Simulation summary

Nb2Pd3 in Immm / MACE-MPA-0 (machine-learned potential) / volume 16 Å³ per atom
RbK2ReO4 in I-4, at 5 GPa / GLLB-SC / calculated band gap 3.8 eV
Bi3SbO2S4 in Cm / r²SCAN / mean distance from the S site to its first shell of neighbours 3.031 Å
strontium indate in C2 / PBEsol / static dielectric constant 12; vs lab value: SrIn2O4 (Pnma): static permittivity 12.3 (polycrystal, 96.5% dense, microwave dielectric measurement)
VMo3 in Fm-3m, on the lattice of VCr3 / r²SCAN / density of states within about 0.2 eV of the Fermi level 0.460 states/eV per atom / mean Fermi velocity 7.945 10⁵ m/s
Ga3NAs2 in P3m1 / SevenNet-l3i5 (machine-learned potential) / volume 19 Å³ per atom
Li7TaO6 in R3, -2.4% uniaxial strain along [0001] / r²SCAN / volume 9 Å³ per atom
ordered Mg0.75Zn0.25Cl2 in C2 / r²SCAN (remark: doubtful: it relaxed to a cell whose proportions differ from the given one's by over 8%) / transverse speed of sound in a polycrystal 1.434 km/s / elastic Debye temperature 155.6 K